Simulation summary

Q: What does DFT (PBEsol) give for SrPdSi (P2₁3)?
A: The density of states within about 0.4 eV of the Fermi level is 0.310 states/eV per atom.

Task: estimate the HSE06 hybrid DFT result for a neutral O vacancy (site 3 of 4) in Rb4CuSi2O7 (P-1) (28-atom cell).
Answer: mean outward shift of the defect site's first shell of neighbours -0.121 Å and largest shift of a host atom 0.134 Å

Q: What does r2SCAN+rVV10+SOC give for a (11-20)-oriented ordered Mg₀.₅Cd₀.₅Te surface (R3m) (11.4 Å thick film) (remark: doubtful: it includes the strain energy of another functional's geometry)?
A: The surface energy is 0.42 J/m2.

Q: What does DFT-LDA give for Ti₃MoRu₂ (P4/mmm)?
A: The density of states within about 0.4 eV of the Fermi level is 0.689 states/eV per atom.

Q: What does HSE06 hybrid DFT give for a (1 0 0)-oriented ordered Ga₀.₂Al₀.₈P₀.₂As₀.₈ surface (Imm2) (6.0 Å thick film)?
A: The surface energy is 0.87 J/m2.

Q: What does r2SCAN meta-GGA give for a (11-20)-oriented La₃P₂S surface (P-3m1) (4.2 Å thick film)?
A: The density of states within about 0.2 eV of the Fermi level is 0.390 states/eV per atom.

Task: estimate the r2SCAN meta-GGA result for Nb₄NiPt₃ (Fmm2).
Answer: density of states within about 0.4 eV of the Fermi level 0.854 states/eV per atom and energy of mixing from NbPt and NbNi in the Pmma structure 12.62 meV/atom

Q: What does PET-OMat-S (machine-learned potential) give for a (11-20)-oriented CoPtNi₃ surface (R3m) (5.1 Å thick film)?
A: The surface energy is 2.25 J/m2.

Q: What does r2SCAN meta-GGA give for a (10-10)-oriented Hf₄In₂BN surface (P-3m1) (8.6 Å thick film)?
A: The mean distance to the nearest neighbour is 2.446 Å, the distance between the film's outermost nuclei is 7.806 Å and the shortest distance between two atoms is 2.184 Å.

Task: estimate the DFT-LDA result for the neutral Ir self-interstitial (Irᵢ) in Mg₂IrInO₆ (R3) (calculated in a cell of 40 atoms) (remark: not the ground state).
Answer: net spin moment of the cell 2.975 μB and largest spin moment on one atom 0.581 μB

Task: estimate the DFT (PBEsol) result for a (0 0 1)-oriented KInS surface (Cmcm) (9.0 Å thick film).
Answer: electron affinity 2.67 eV

Task: estimate the r2SCAN+rVV10 result for Cl on the O site (Cl_{O}) in TiVO₃ (R-3) (1 of 24 replaced).
Answer: net spin moment of the cell 1 μB and largest spin moment on one atom 2.059 μB

Q: What does HSE03 give for a (0 1 0)-oriented NbPd₂ surface (Immm) (11.7 Å thick film)?
A: The density of states within about 0.2 eV of the Fermi level is 0.662 states/eV per atom.

Task: estimate the r2SCAN meta-GGA result for Zr3Au (P4/mmm).
Answer: volume 21.6 Å³/atom
Experiment gives Zr3Au (Pm-3n) a volume of 20.64 Å³/atom (diffraction).

Task: estimate the r2SCAN meta-GGA result for Zr2Ti3N5 (Immm).
Answer: density of states within about 0.4 eV of the Fermi level 0.421 states/eV per atom

Q: What does DFT (PBEsol) give for Sn on the As site (Sn_{As}) (site 4 of 4) in ordered In₀.₆Al₀.₄P₀.₂As₀.₈ (Imm2) (1 of 20 replaced) (remark: doubtful)?
A: The net spin moment of the cell is 0.249 μB and the largest spin moment on one atom is 0.036 μB.

Q: What does PBEsol+SOC give for a (1 1 1)-oriented fcc neptunium dihydride surface (5.9 Å thick film) (remark: not the ground state; doubtful: differences from other cells or methods may come from unequal k-meshes, smearings or other settings)?
A: The net moment is 1.28 μB/atom.

Task: estimate the PET-OMAD-S (machine-learned potential) result for a (0 0 1)-oriented Pd₇InSb₂As₂ surface (C2/m) (15.1 Å thick film).
Answer: surface energy 1.18 J/m2

Q: What does DFT (PBEsol) give for cesium silver bismuth chloride (I4/m) (remark: without LO-TO splitting)?
A: The top optical phonon is 271 cm-1.
Experiment gives Cs2AgBiCl6 (Fm-3m) a highest zone-centre phonon of 282 cm⁻¹ (powder, Raman).

Task: estimate the PET-OMAD-S (machine-learned potential) result for Ti₆In₆PN₂ (C2/m).
Answer: volume 17.2 Å³/atom

Task: estimate the r2SCAN meta-GGA result for the (11-20) surface of Th2N2S (P-3m1) (15.9 Å film).
Answer: ionization energy 3.70 eV

Q: What does PBEsol+SOC give for SrRh₂O₆ (P-31m)?
A: The net moment is 0.22 μB/atom.

Q: What does PET-OMat-S+D3(BJ) (machine-learned potential) give for VIn₇Se₈ (Cm) (dopants on mutually distant sites) (remark: doubtful: it relaxed to a cell whose proportions differ from the given one's by over 8%)?
A: The interaction energy of the pair (negative for attraction) is -0.310 eV.

Q: What does HISS give for a (0 0 1)-oriented calcium hexafluorotitanate surface (Fm-3m) (12.3 Å thick film)?
A: The calculated smallest direct gap is 7.876 eV.

Task: estimate the HSE06 hybrid DFT result for a (1 1 0)-oriented TiTa₂Se₄ surface (C2/m) (13.1 Å thick film) (remark: doubtful: it includes the strain energy of another functional's geometry).
Answer: surface energy 0.80 J/m2

Task: estimate the DFT-LDA result for Sc₃IrRh₂Sn₃ (P-62m).
Answer: density of states within about 0.2 eV of the Fermi level 0.660 states/eV per atom

Q: What does r2SCAN meta-GGA give for a (0001)-oriented diindium tritelluride surface (R-3c) (6.7 Å thick film)?
A: The electron affinity is 4.91 eV.

Task: estimate the DD-r2SCANH result for AlPSe₃ (C2/m).
Answer: calculated widest gap near the Fermi level 1.796 eV and calculated gap between filled and empty levels 1.796 eV

Q: What does r2SCAN+D3(BJ) give for B on the Se site (B_{Se}) (site 3 of 3) in hafnium triselenide (P2₁/m) (1 of 24 replaced) (remark: doubtful)?
A: The substitution energy is 4.33 eV.

Task: estimate the r2SCAN meta-GGA result for AuInSn (P4₂/mmc).
Answer: density of states within about 0.4 eV of the Fermi level 0.341 states/eV per atom

Task: estimate the DFT (PBEsol) result for Sc₃PtGa₅ (P-62m).
Answer: lowest optical phonon at the zone centre (negative if imaginary) 96.69 cm⁻¹

Q: What does DFT (PBEsol) give for a (11-20) film of LaNiSi2 (about 8 Å thick (on the ordered crystal's own axes), with Ce for the outermost La)?
A: The mean distance to the nearest neighbour is 2.474 Å, the height between the outermost atoms is 5.899 Å and the distance from a replaced site to the nearest atom of the rest of the film is 2.963 Å.